Simulation summary

GGA-PBEsol predicts that a substitutional P impurity at the O site ($\mathrm{P_{O}}$) in rhombohedral nickel monoxide (NiO) (space group No. 166) (1 out of 14) has a cell parameter a of 2.953 Å, a c lattice constant of 7.153 Å, an average distance from the dopant site to its 6 nearest neighbors of 2.133 Å and a per-atom volume change ΔV/V$_0$ of 2.978 %. GGA-PBEsol gives In3NPAs (space group P3m1) a cell parameter a of 3.976 Å, a c lattice constant of 9.947 Å, a crystal density of 5.661 g/cm³, a mean nearest-neighbor separation of 2.375 Å and a shortest nearest-neighbor distance of 2.165 Å. GGA-PBE predicts that rhombohedral C1 Ge1 Sn2 (space group No. 160) has a cell parameter a of 3.960 Å, a c lattice constant of 20.09 Å, a crystal density of 5.881 g/cm³, a mean nearest-neighbor separation of 2.344 Å and a shortest nearest-neighbor distance of 2.219 Å. PBE+D3(BJ) gives monoclinic Mo1 S3 Se1 W1 (space group No. 8) a cell parameter a of 12.37 Å, a b-axis length of 3.186 Å and a c lattice constant of 5.516 Å. r²SCAN predicts that a substitutional Hf impurity at the Zr site ($\mathrm{Hf_{Zr}}$) (6-fold site) in eta-Zr$_4$Ru$_2$N (1 out of 16) has a cell parameter a of 12.36 Å, an average distance from the dopant site to its 6 nearest neighbors of 2.693 Å and a per-atom volume change ΔV/V$_0$ of -0.227 %. PBE+D3(BJ) gives a substitutional Br impurity at the Se site ($\mathrm{Br_{Se}}$) in orthorhombic antimony selenide iodide (SbSeI) (space group No. 62) (1 out of 8) a cell parameter a of 8.615 Å, a b-axis length of 4.132 Å, a c lattice constant of 10.46 Å, an average distance from the dopant site to its 3 nearest neighbors of 2.962 Å and a per-atom volume change ΔV/V$_0$ of 0.900 %. GGA-PBEsol gives cubic Hf3 In1 N4 (space group No. 221) a cell parameter a of 4.559 Å. Measurements on GeSb2Te4 (stable, layered, R-3m) find a density of 6.467 g/cm³ (calculated from lattice parameters). rVV10 predicts that GeSb2Te4 (space group R3m) has a cell parameter a of 4.353 Å, a c lattice constant of 41.96 Å, a crystal density of 5.981 g/cm³, a mean nearest-neighbor separation of 3.028 Å and an average interlayer spacing of 13.99 Å. Measurements on Na2CuF4 (P21/c) find a = 3.267 Å (single crystal, single-crystal X-ray diffraction, on the paper's own axes). GGA-PBEsol gives Na2CuF4 (space group P21/c) a cell parameter a of 3.302 Å, a b-axis length of 9.216 Å and a c lattice constant of 5.630 Å. As measured, Ni2MnSn (Fm-3m) has a = 6.05 Å (L2_1 Heusler). GGA-PBEsol gives Heusler Ni$_2$MnSn (space group No. 225) a cell parameter a of 5.959 Å, a crystal density of 9.133 g/cm³, a mean nearest-neighbor separation of 2.581 Å and a shortest nearest-neighbor distance of 2.581 Å. r²SCAN gives a substitutional Hf impurity at the Sc site ($\mathrm{Hf_{Sc}}$) (site 1 of 2) in trigonal Al1 N2 Sc1 (space group No. 164) (1 out of 12) a cell parameter a of 3.027 Å, a c lattice constant of 14.87 Å, an average distance from the dopant site to its 6 nearest neighbors of 2.178 Å and a per-atom volume change ΔV/V$_0$ of 0.167 %. GGA-PBEsol gives a substitutional Bi impurity at the Se site ($\mathrm{Bi_{Se}}$) in tetragonal As2 Li2 Mg3 Se1 (space group No. 123) (1 out of 4) a cell parameter a of 3.905 Å, a c lattice constant of 9.938 Å, an average distance from the dopant site to its 6 nearest neighbors of 2.803 Å and a per-atom volume change ΔV/V$_0$ of 2.754 %. r²SCAN gives a substitutional Ge impurity at the Ga site ($\mathrm{Ge_{Ga}}$) (site 4 of 5) in rhombohedral As2 Ga5 Sb3 (space group No. 160) (dopant: Ge, 6.67%) a cell parameter a of 4.228 Å, a c lattice constant of 51.80 Å, an average distance from the dopant site to its 4 nearest neighbors of 2.616 Å and a per-atom volume change ΔV/V$_0$ of 1.021 %. GGA-PBEsol gives orthorhombic Cd1 Cu1 Ge1 (space group No. 46) a cell parameter a of 5.062 Å, a b-axis length of 6.344 Å and a c lattice constant of 6.172 Å. GGA-PBE gives zinc blende SiGe a cell parameter a of 5.613 Å, a crystal density of 3.784 g/cm³, a mean nearest-neighbor separation of 2.430 Å and an average distance between Ge and its 4 nearest neighbours of 2.430 Å. GGA-PBE gives monoclinic Ir1 Ni3 Si4 (space group No. 6) a cell parameter a of 5.261 Å, a b-axis length of 3.365 Å and a c lattice constant of 5.823 Å. GGA-PBE gives Al substituting for Pb (site 3 of 3) in Pb5SnSe6 (space group P2/m) (1 in 10) a cell parameter a of 7.516 Å, a b-axis length of 4.383 Å, a c lattice constant of 10.51 Å, an average distance from the dopant site to its 6 nearest neighbors of 2.688 Å and a per-atom volume change ΔV/V$_0$ of -2.782 %. GGA-PBE gives a substitutional Te impurity at the I site ($\mathrm{Te_{I}}$) (5-fold site) in orthorhombic Cs1 Cu2 I3 (space group No. 63) (1 out of 12) a cell parameter a of 11.26 Å, a b-axis length of 14.33 Å, a c lattice constant of 5.762 Å, an average distance from the dopant site to its 2 nearest neighbors of 2.465 Å and a per-atom volume change ΔV/V$_0$ of -0.083 %. GGA-PBEsol gives Al substituting for In in Zr2InC MAX phase (space group P63/mmc) (1 in 8) a cell parameter a of 3.326 Å, a c lattice constant of 14.88 Å, an average distance from the dopant site to its 12 nearest neighbors of 3.222 Å and a per-atom volume change ΔV/V$_0$ of -0.601 %. GGA-PBE predicts that Pt substituting for Pd (site 1 of 2) in HfTaPd2Si4 (space group Pm) (under -1% of biaxial strain in the (100) plane (on the ordered crystal's own axes), 12.5% Pt) has a cell parameter a of 4.945 Å, a b-axis length of 3.578 Å, a c lattice constant of 7.188 Å, an average distance from the dopant site to its 6 nearest neighbors of 2.601 Å and a per-atom volume change ΔV/V$_0$ of -0.059 %. In the lab, unstrained Bi2 Mg2 Yb1 (trigonal CaAl2Si2-type, P-3m1) shows a = 4.726, c = 7.645 Å (300 K, powder XRD). GGA-PBE predicts that trigonal Bi2 Mg2 Yb1 (space group No. 164) (with -1.2% equibiaxial strain applied parallel to (0001)) has a cell parameter a of 4.708 Å and a c lattice constant of 7.714 Å. GGA-PBE predicts that YScInN3 (space group I4mm) has a cell parameter a of 3.341 Å, a c lattice constant of 14.17 Å, a crystal density of 6.105 g/cm³, a mean nearest-neighbor separation of 2.273 Å and a shortest nearest-neighbor distance of 2.225 Å. GGA-PBE gives a nanosheet of S4 Sn1 Ti1 a cell parameter a of 3.549 Å, a b-axis length of 6.300 Å, a mean nearest-neighbor separation of 2.485 Å, a thickness d from the bottommost to the topmost atom of 2.905 Å and an average distance between S and its 3 nearest neighbours of 2.522 Å. Experimentally, YP (Fm-3m) has a = 5.661 Å (X-ray diffraction) and a density of 4.32 g/cm³ (X-ray). GGA-PBEsol predicts that YP (space group Fm-3m) has a cell parameter a of 5.600 Å, a crystal density of 4.533 g/cm³, a mean nearest-neighbor separation of 2.800 Å and a shortest nearest-neighbor distance of 2.800 Å. GGA-PBE gives ZrWN2O2 (space group Pc) a cell parameter a of 5.082 Å, a b-axis length of 5.103 Å, a c lattice constant of 5.287 Å, a crystal density of 8.221 g/cm³, a mean nearest-neighbor separation of 1.980 Å and an angle between the a and c axes of the conventional cell of 99.08 deg. GGA-PBEsol gives CdZnSn2O6 (space group R3) a cell parameter a of 5.409 Å and a c lattice constant of 14.39 Å. GGA-PBE gives a substitutional Zn impurity at the Al site ($\mathrm{Zn_{Al}}$) in trigonal Al1 As3 Ga1 In1 (space group No. 156) (dopant: Zn, 25%) a cell parameter a of 4.148 Å, a c lattice constant of 10.25 Å, an average distance from the dopant site to its 4 nearest neighbors of 2.492 Å and a per-atom volume change ΔV/V$_0$ of -0.555 %. GGA-PBE predicts that a substitutional Ti impurity at the Sc site ($\mathrm{Ti_{Sc}}$) (site 1 of 2) in trigonal In1 N6 Sc2 Y3 (space group No. 156) (dopant: Ti, 16.7%) has a cell parameter a of 3.356 Å, a c lattice constant of 16.25 Å, an average distance from the dopant site to its 6 nearest neighbors of 2.234 Å and a per-atom volume change ΔV/V$_0$ of -1.222 %. r²SCAN predicts that Al3InN4 (space group P-43m) has a cell parameter a of 4.522 Å. GGA-PBEsol gives rhombohedral Co1 Rh1 (space group No. 166) a cell parameter a of 2.604 Å, a c lattice constant of 12.48 Å, a crystal density of 11.00 g/cm³, a mean nearest-neighbor separation of 2.567 Å and a shortest nearest-neighbor distance of 2.567 Å. As measured, HfSiO4 (phase not stated) has a density of 6.97 g/cm³. GGA-PBE predicts that orthorhombic hafnium orthosilicate (HfSiO$_4$) (space group No. 65) has a cell parameter a of 6.371 Å, a b-axis length of 6.563 Å, a c lattice constant of 2.971 Å, a crystal density of 7.232 g/cm³, a mean nearest-neighbor separation of 1.862 Å and a shortest nearest-neighbor distance of 1.781 Å. LDA predicts that a substitutional As impurity at the C site ($\mathrm{As_{C}}$) (site 3 of 8) in 24R-carborundum (dopant: As, 12.5%) has a cell parameter a of 3.094 Å, a c lattice constant of 64.33 Å, an average distance from the dopant site to its 4 nearest neighbors of 2.371 Å and a per-atom volume change ΔV/V$_0$ of 8.735 %.